DFT results

compound, space group, system, theory, calculated smallest direct gap [eV], measured
Na2Ga2GeS6, "Fdd2, no. 43", on the r2SCAN structure, mTASK, 4.41, band gap = 3.1 eV
Mn2ZnAs2, "P-3m1, no. 164", on the r2SCAN structure, HISS, 1.50, -